Task: estimate the optB88-vdW result for Mg₂NaRbP₂ (P4mm, No. 99).
Answer: G_VRH 15.26 GPa, polycrystalline Young's modulus (Hill) 38.66 GPa, C11 78.87 GPa and C12 8.07 GPa

Q: What does MACE-MPA-0 (machine-learned potential) give for Hg₂MgTe₃ (Cmc2₁, No. 36)?
A: The G_VRH is 13.29 GPa, the polycrystalline Young's modulus (Hill) is 35.29 GPa, the Voigt-Reuss-Hill Poisson ratio ν_VRH is 0.328, the longitudinal wave velocity of the polycrystalline aggregate is 2.900 km/s, the polycrystalline shear wave velocity is 1.467 km/s and the θD from the mean sound velocity is 148.0 K.

Q: What does PBEsol give for HgMgSe₂ (Pmn2₁, No. 31)?
A: The G_VRH is 14.44 GPa, the polycrystalline Young's modulus (Hill) is 39.42 GPa, the Voigt-Reuss-Hill Poisson ratio ν_VRH is 0.364, the longitudinal wave velocity of the polycrystalline aggregate is 3.424 km/s, the polycrystalline shear wave velocity is 1.581 km/s and the θD from the mean sound velocity is 175.7 K.

Q: What does SevenNet-l3i5+D3(BJ) (machine-learned potential) give for IrCo₃Ti₄As₄ (P4̄3m, No. 215)?
A: The G_VRH is 42.51 GPa, the polycrystalline Young's modulus (Hill) is 116.2 GPa, the highest Γ-point phonon frequency of the simulation cell is 316.2 cm^-1, the ΔE_mix vs. F4̄3m TiIrAs and F4̄3m TiCoAs is 2.674 meV/atom, the Voigt-Reuss-Hill Poisson ratio ν_VRH is 0.367 and the longitudinal wave velocity of the polycrystalline aggregate is 5.091 km/s.

Task: estimate the MACE-MPA-0 (machine-learned potential) result for Ni₄La₂P₃ (I4̄m2, No. 119).
Answer: G_VRH 50.80 GPa, polycrystalline Young's modulus (Hill) 133.8 GPa, C11 197.0 GPa, C12 83.93 GPa, C13 82.11 GPa and C33 202.6 GPa

Q: What does PET-OMat-S (machine-learned potential) give for Al5N4P (Imm2)?
A: The G_VRH is 97.16 GPa, the polycrystalline Young's modulus (Hill) is 241.3 GPa, the highest Γ-point phonon frequency of the simulation cell is 729.7 cm^-1, the Voigt-Reuss-Hill Poisson ratio ν_VRH is 0.242, the HV (empirical estimate) is 14.67 GPa and the longitudinal wave velocity of the polycrystalline aggregate is 9.690 km/s.

Q: What does PBEsol give for SrTe (P63/mmc)?
A: The G_VRH is 20.39 GPa, the polycrystalline Young's modulus (Hill) is 51.30 GPa, the C11 is 55.21 GPa, the C12 is 25.55 GPa, the C13 is 20.78 GPa and the C33 is 75.11 GPa.

Q: What does PBEsol give for NiBeMg₅O₈ (Immm, No. 71)?
A: The G_VRH is 100.2 GPa, the polycrystalline Young's modulus (Hill) is 246.2 GPa, the highest Γ-point phonon frequency of the simulation cell is 632.9 cm^-1, the Voigt-Reuss-Hill Poisson ratio ν_VRH is 0.229, the longitudinal wave velocity of the polycrystalline aggregate is 8.631 km/s and the polycrystalline shear wave velocity is 5.120 km/s.

Q: What does PET-OMAD-S (machine-learned potential) give for CuZnRh₃Lu₃Mg (Pm, No. 6)?
A: The G_VRH is 34.78 GPa, the polycrystalline Young's modulus (Hill) is 94.11 GPa, the highest Γ-point phonon frequency of the simulation cell is 291.0 cm^-1, the ΔE_mix vs. Amm2 MgLu₃Rh₃Zn₂ and Amm2 MgLu₃Rh₃Cu₂ is -2.905 meV/atom, the Voigt-Reuss-Hill Poisson ratio ν_VRH is 0.353 and the longitudinal wave velocity of the polycrystalline aggregate is 3.862 km/s.

Q: What does HSE06+D3 give for Sb4Te3SeBr4 (P3m1)?
A: The G_VRH is 11.27 GPa, the polycrystalline Young's modulus (Hill) is 28.07 GPa, the C11 is 56.51 GPa, the C12 is 15.21 GPa, the C13 is 7.62 GPa and the C33 is 18.24 GPa.

Q: What does PBEsol give for Al₄Pt₃Pd₃Ca₂ (Cmmm, No. 65)?
A: The G_VRH is 67.67 GPa, the polycrystalline Young's modulus (Hill) is 173.5 GPa, the highest Γ-point phonon frequency of the simulation cell is 416.6 cm^-1, the Voigt-Reuss-Hill Poisson ratio ν_VRH is 0.282, the longitudinal wave velocity of the polycrystalline aggregate is 5.066 km/s and the polycrystalline shear wave velocity is 2.792 km/s.

Q: What does PBEsol give for NbTaP₂ (Pc, No. 7)?
A: The G_VRH is 120.0 GPa, the polycrystalline Young's modulus (Hill) is 302.6 GPa and the Voigt-Reuss-Hill Poisson ratio ν_VRH is 0.260.

Q: What does PBE0 give for Ni₄TiZr₃Ge₄ (P4̄3m, No. 215)?
A: The G_VRH is 92.52 GPa, the polycrystalline Young's modulus (Hill) is 231.7 GPa, the highest Γ-point phonon frequency of the simulation cell is 271.7 cm^-1, the ΔE_mix vs. F4̄3m TiNiGe and F4̄3m ZrNiGe is 15.30 meV/atom, the Voigt-Reuss-Hill Poisson ratio ν_VRH is 0.252 and the longitudinal wave velocity of the polycrystalline aggregate is 6.200 km/s.

Q: What does PET-MAD-S 1.6+D3(BJ) (machine-learned potential) give for Zn4SnPbGe2As8 (C2)?
A: The G_VRH is 34.76 GPa, the polycrystalline Young's modulus (Hill) is 88.06 GPa, the highest Γ-point phonon frequency of the simulation cell is 260.5 cm^-1, the ΔE_mix vs. I4̄ Zn₂SnGeAs₄ and I4̄ Zn₂PbGeAs₄ is 0.906 meV/atom, the Voigt-Reuss-Hill Poisson ratio ν_VRH is 0.267 and the longitudinal wave velocity of the polycrystalline aggregate is 4.337 km/s.

Task: estimate the MACE-MPA-0 (machine-learned potential) result for Cr₃C₂ (R3̄c, No. 167).
Answer: G_VRH 105.7 GPa, polycrystalline Young's modulus (Hill) 283.2 GPa, C11 391.9 GPa, C12 236.1 GPa, C13 231.3 GPa and C33 477.4 GPa
In experiments on Cr3C2 (Pnma), the shear modulus is 182 GPa (polycrystal, ultrasonic interferometry) and the Young's modulus is 386 GPa (ceramic, 298 K, self-bonded sintered compact).

Task: estimate the PET-MAD-S 1.6 (machine-learned potential) result for SnCuZr (P6̄m2, No. 187).
Answer: G_VRH 54.92 GPa, polycrystalline Young's modulus (Hill) 140.8 GPa, C11 181.0 GPa, C12 88.48 GPa, C13 70.76 GPa and C33 154.0 GPa

Q: What does EAM (force field) give for Pd3Au5 (Cmmm)?
A: The G_VRH is 35.29 GPa, the polycrystalline Young's modulus (Hill) is 99.21 GPa, the highest Γ-point phonon frequency of the simulation cell is 158.1 cm^-1, the Voigt-Reuss-Hill Poisson ratio ν_VRH is 0.406, the longitudinal wave velocity of the polycrystalline aggregate is 3.638 km/s and the polycrystalline shear wave velocity is 1.449 km/s.

Task: estimate the PET-MAD-S 1.6 (machine-learned potential) result for V₂InYO₈ (I4̄m2, No. 119) (remark: doubtful: the cell is unstable against strain in DFT).
Answer: G_VRH 34.13 GPa, polycrystalline Young's modulus (Hill) 95.03 GPa, C11 253.8 GPa, C12 71.29 GPa, C13 97.87 GPa and C33 285.9 GPa

Q: What does MACE-MPA-0 (machine-learned potential) give for Ag₅CuSc₄ (Cmmm, No. 65)?
A: The G_VRH is 35.38 GPa, the polycrystalline Young's modulus (Hill) is 92.88 GPa, the highest Γ-point phonon frequency of the simulation cell is 203.1 cm^-1, the ΔE_mix vs. I4/mmm Sc₂Ag₃ and I4/mmm Sc₂Cu₃ is 14.73 meV/atom, the Voigt-Reuss-Hill Poisson ratio ν_VRH is 0.312 and the longitudinal wave velocity of the polycrystalline aggregate is 4.370 km/s.

Task: estimate the r²SCAN result for Ni₂FeMn (R3m, No. 160) (remark: doubtful).
Answer: G_VRH 66.77 GPa, polycrystalline Young's modulus (Hill) 176.5 GPa, C11 276.8 GPa, C12 114.6 GPa, C13 92.00 GPa and C33 337.4 GPa

Q: What does HSE06 give for In₂MgSe₂Te₂ (C2, No. 5)?
A: The G_VRH is 14.30 GPa, the polycrystalline Young's modulus (Hill) is 36.20 GPa, the Voigt-Reuss-Hill Poisson ratio ν_VRH is 0.266, the longitudinal wave velocity of the polycrystalline aggregate is 3.041 km/s, the polycrystalline shear wave velocity is 1.718 km/s and the θD from the mean sound velocity is 178.0 K.

Q: What does PET-MAD-S 1.6 (machine-learned potential) give for La2AgSi (P21/m)?
A: The G_VRH is 18.66 GPa, the polycrystalline Young's modulus (Hill) is 50.59 GPa, the Voigt-Reuss-Hill Poisson ratio ν_VRH is 0.356, the longitudinal wave velocity of the polycrystalline aggregate is 3.652 km/s, the polycrystalline shear wave velocity is 1.728 km/s and the θD from the mean sound velocity is 191.8 K.

Task: estimate the PET-MAD-S 1.6 (machine-learned potential) result for Ga₂ZnPo₄ (I4̄2m, No. 121).
Answer: G_VRH 17.75 GPa, polycrystalline Young's modulus (Hill) 45.08 GPa, C11 49.19 GPa, C12 27.51 GPa, C13 24.08 GPa and C33 44.70 GPa

Task: estimate the PET-MAD-S 1.6 (machine-learned potential) result for Cs3KLi2Sb2 (Pm).
Answer: G_VRH 7.06 GPa, polycrystalline Young's modulus (Hill) 17.99 GPa, highest Γ-point phonon frequency of the simulation cell 452.6 cm^-1, ΔE_mix vs. Cmcm K₂LiSb and Cmcm Cs₂LiSb 6.490 meV/atom, Voigt-Reuss-Hill Poisson ratio ν_VRH 0.274 and longitudinal wave velocity of the polycrystalline aggregate 2.551 km/s

Task: estimate the MACE-MPA-0 (machine-learned potential) result for K4ZnSb2 (R-3m).
Answer: G_VRH 5.95 GPa, polycrystalline Young's modulus (Hill) 15.42 GPa, C11 22.30 GPa, C12 7.70 GPa, C13 6.91 GPa and C33 25.66 GPa

Q: What does PET-MAD-S 1.6 (machine-learned potential) give for Ti₄C₂SbP (P6̄m2, No. 187)?
A: The G_VRH is 97.77 GPa, the polycrystalline Young's modulus (Hill) is 240.0 GPa, the C11 is 253.8 GPa, the C12 is 82.42 GPa, the C13 is 81.52 GPa and the C33 is 330.7 GPa.

Q: What does MACE-MPA-0 (machine-learned potential) give for PdFe2Cu2Ni2 (P-1)?
A: The G_VRH is 61.40 GPa, the polycrystalline Young's modulus (Hill) is 163.3 GPa, the highest Γ-point phonon frequency of the simulation cell is 224.4 cm^-1, the ΔE_mix vs. P1̄ PdCu₄Ni₂ and P1̄ PdFe₄Ni₂ is 4.980 meV/atom, the Voigt-Reuss-Hill Poisson ratio ν_VRH is 0.330 and the longitudinal wave velocity of the polycrystalline aggregate is 5.215 km/s.

Q: What does MACE-MPA-0 (machine-learned potential) give for PdCu₇Co (Imm2, No. 44)?
A: The G_VRH is 53.18 GPa, the polycrystalline Young's modulus (Hill) is 141.7 GPa, the highest Γ-point phonon frequency of the simulation cell is 214.0 cm^-1, the ΔE_mix vs. I4/mmm CoPd₈ and I4/mmm CoCu₈ is -31.32 meV/atom, the Voigt-Reuss-Hill Poisson ratio ν_VRH is 0.332 and the longitudinal wave velocity of the polycrystalline aggregate is 4.816 km/s.

Task: estimate the PET-OMat-S (machine-learned potential) result for V₅Se₂S₂ (C2/m, No. 12).
Answer: G_VRH 66.99 GPa, polycrystalline Young's modulus (Hill) 165.1 GPa, Voigt-Reuss-Hill Poisson ratio ν_VRH 0.233, longitudinal wave velocity of the polycrystalline aggregate 5.736 km/s, polycrystalline shear wave velocity 3.386 km/s and θD from the mean sound velocity 452.3 K

Q: What does MACE-MPA-0 (machine-learned potential) give for BiNbO4 (C2/c)?
A: The G_VRH is 46.30 GPa, the polycrystalline Young's modulus (Hill) is 124.0 GPa, the Voigt-Reuss-Hill Poisson ratio ν_VRH is 0.339, the longitudinal wave velocity of the polycrystalline aggregate is 5.053 km/s, the polycrystalline shear wave velocity is 2.492 km/s and the θD from the mean sound velocity is 349.1 K.

Q: What does SevenNet-0 (machine-learned potential) give for Sc2Zr2Se5S (Pm)?
A: The G_VRH is 23.26 GPa, the polycrystalline Young's modulus (Hill) is 55.49 GPa, the highest Γ-point phonon frequency of the simulation cell is 258.1 cm^-1, the ΔE_mix vs. P6̄c2 ScZrSe₃ and P6̄c2 ScZrS₃ is 0.597 meV/atom, the Voigt-Reuss-Hill Poisson ratio ν_VRH is 0.193 and the longitudinal wave velocity of the polycrystalline aggregate is 3.583 km/s.

Q: What does SevenNet-l3i5 (machine-learned potential) give for Sc3Pd2Cu (P4/mmm)?
A: The G_VRH is 23.16 GPa, the polycrystalline Young's modulus (Hill) is 64.70 GPa, the C11 is 140.7 GPa, the C12 is 88.96 GPa, the C13 is 88.55 GPa and the C33 is 128.8 GPa.